DFT results

At the PET-OMat-S (machine-learned potential) level, ordered Zr0.25Ti0.75Si0.75Ge0.25 (Pm) (remark: without LO-TO splitting) shows a highest phonon wavenumber at q = 0 (without LO–TO splitting) of 422 cm⁻¹.

At the PET-OMat-S (machine-learned potential) level, TlGaSb2 (P4/mmm) (remark: doubtful: it relaxed to a cell whose proportions differ from the given one's by over 8%; without LO-TO splitting) shows a highest phonon wavenumber at q = 0 (without LO–TO splitting) of 90 cm⁻¹.

According to PET-OMat-S (machine-learned potential), Heusler MoCo2Ge (remark: without LO-TO splitting) has a highest phonon wavenumber at q = 0 (without LO–TO splitting) of 190 cm⁻¹.

According to rev-vdW-DF2, a 2D form of ZrSnS4 (remark: without LO-TO splitting) has a highest phonon wavenumber at q = 0 (without LO–TO splitting) of 339 cm⁻¹.

According to EAM (force field), NiAg7 (Cmmm) (remark: without LO-TO splitting) has a highest phonon wavenumber at q = 0 (without LO–TO splitting) of 192 cm⁻¹.

According to r²SCAN+D3(BJ), CuAu-ordered Al0.5Ga0.5N (P-4m2) (remark: without LO-TO splitting) has a highest phonon wavenumber at q = 0 (without LO–TO splitting) of 716 cm⁻¹.

At the DFT-PBEsol level, w-BN (P63mc) (remark: without LO-TO splitting) shows a highest phonon wavenumber at q = 0 (without LO–TO splitting) of 1117 cm⁻¹. Experiment gives BN (hexagonal layered (h-BN), P63/mmc) a highest zone-centre phonon of 1365 cm⁻¹ (powder, Raman spectroscopy).

At the DFT-r2SCAN level, NiGa4 (I4/mmm) (remark: without LO-TO splitting) shows a highest phonon wavenumber at q = 0 (without LO–TO splitting) of 244 cm⁻¹.

According to rVV10, SnF2Br2 (Cmmm) (-2.4% biaxial strain in the (010) plane) (remark: without LO-TO splitting) has a highest phonon wavenumber at q = 0 (without LO–TO splitting) of 489 cm⁻¹.

According to DFT-PBEsol, rutile GeO2 (P42/mnm) (remark: without LO-TO splitting) has a highest phonon wavenumber at q = 0 (without LO–TO splitting) of 817 cm⁻¹. In the lab, it shows a highest zone-centre phonon of 873 cm⁻¹ (rutile-type, 300 K, micro-Raman spectroscopy).

At the PET-OMat-S (machine-learned potential) level, tetragonal SrTiO3 (I4/mcm) (+1.5% biaxial strain in the (001) plane, other dimensions held) (remark: without LO-TO splitting) shows a highest phonon wavenumber at q = 0 (without LO–TO splitting) of 765 cm⁻¹. Experimentally, unstrained SrTiO3 (cubic perovskite, Pm-3m) has a highest zone-centre phonon of 544 cm⁻¹ (single crystal, 300 K, infrared ellipsometry).

According to PET-MAD-S 1.6 (machine-learned potential), InBNP (R3m) (remark: without LO-TO splitting) has a highest phonon wavenumber at q = 0 (without LO–TO splitting) of 916 cm⁻¹.

At the optB88-vdW level, Al2AsSb (R3m) (remark: without LO-TO splitting) shows a highest phonon wavenumber at q = 0 (without LO–TO splitting) of 346 cm⁻¹.

According to GFN1-xTB (tight binding), Ti3SiO4 (Imm2) (remark: without LO-TO splitting) has a highest phonon wavenumber at q = 0 (without LO–TO splitting) of 467 cm⁻¹.

According to SevenNet-l3i5 (machine-learned potential), ordered Mg0.25Cd0.5Zn0.25O (P3m1) (remark: without LO-TO splitting) has a highest phonon wavenumber at q = 0 (without LO–TO splitting) of 563 cm⁻¹.

According to DFT-PBEsol, ordered Mg0.5Cd0.5S0.5Se0.5 (Pmm2) (-3% biaxial strain in the (001) plane, other dimensions held) (remark: without LO-TO splitting) has a highest phonon wavenumber at q = 0 (without LO–TO splitting) of 370 cm⁻¹.

According to DFT (LDA), AgGaTe2 (I-42d) (remark: without LO-TO splitting) has a highest phonon wavenumber at q = 0 (without LO–TO splitting) of 212 cm⁻¹.

According to PET-OMat-S (machine-learned potential), Zn3WS6 (Fm-3m) (remark: without LO-TO splitting) has a highest phonon wavenumber at q = 0 (without LO–TO splitting) of 444 cm⁻¹.

At the DFT-PBE level, Li2AuGa (F-43m) (remark: without LO-TO splitting) shows a highest phonon wavenumber at q = 0 (without LO–TO splitting) of 391 cm⁻¹.

According to EAM (force field), L10 PtPd (-1% biaxial strain in the (001) plane) (remark: without LO-TO splitting) has a highest phonon wavenumber at q = 0 (without LO–TO splitting) of 195 cm⁻¹.

According to r²SCAN+D3(BJ), anatase TiO2 (I41/amd) (+2% biaxial strain in the (001) plane) (remark: without LO-TO splitting) has a highest phonon wavenumber at q = 0 (without LO–TO splitting) of 591 cm⁻¹. In experiments on unstrained TiO2 (anatase, I41/amd), the highest zone-centre phonon is 639 cm⁻¹ (powder, Raman).

According to DFT-PBE, TiGeO4 (Cmmm) (remark: without LO-TO splitting) has a highest phonon wavenumber at q = 0 (without LO–TO splitting) of 772 cm⁻¹.

According to REBO (force field), a 2D form of MoS2 (-1% uniaxial strain along a shortest lattice vector) (remark: without LO-TO splitting) has a highest phonon wavenumber at q = 0 (without LO–TO splitting) of 503 cm⁻¹.

According to DFT-r2SCAN, Mg2ZnO3 (P-3m1) (-0.5% uniaxial strain along [0001]) (remark: without LO-TO splitting) has a highest phonon wavenumber at q = 0 (without LO–TO splitting) of 637 cm⁻¹.

According to PET-OMat-S (machine-learned potential), D022 TaAl3 (I4/mmm) (+1% uniaxial strain along [001]) (remark: without LO-TO splitting) has a highest phonon wavenumber at q = 0 (without LO–TO splitting) of 348 cm⁻¹.

According to MACE-MPA-0 (machine-learned potential), Fe2PdPt3Ni2 (Pmmm) (remark: without LO-TO splitting) has a highest phonon wavenumber at q = 0 (without LO–TO splitting) of 240 cm⁻¹.

At the DFT-PBEsol level, CsPbI2Br (P4/mmm) (at 2 GPa) (remark: without LO-TO splitting) shows a highest phonon wavenumber at q = 0 (without LO–TO splitting) of 141 cm⁻¹.

According to PET-OMat-S (machine-learned potential), Ti4C3N (Pm-3m) (remark: without LO-TO splitting) has a highest phonon wavenumber at q = 0 (without LO–TO splitting) of 595 cm⁻¹.

At the DFT-PBEsol level, elpasolite Cs2NaLuCl6 (Fm-3m) (remark: without LO-TO splitting) shows a highest phonon wavenumber at q = 0 (without LO–TO splitting) of 290 cm⁻¹.

According to MACE-MPA-0 (machine-learned potential), AsNbS4 (I-4) (remark: without LO-TO splitting) has a highest phonon wavenumber at q = 0 (without LO–TO splitting) of 374 cm⁻¹.

At the MACE-MPA-0 (machine-learned potential) level, BaAg5 (P6/mmm) (on the lattice of BaSn5) (remark: without LO-TO splitting) shows a highest phonon wavenumber at q = 0 (without LO–TO splitting) of 114 cm⁻¹.

According to PET-OMat-S (machine-learned potential), BeMg3Hg3S7 (R3m) (remark: without LO-TO splitting) has a highest phonon wavenumber at q = 0 (without LO–TO splitting) of 585 cm⁻¹.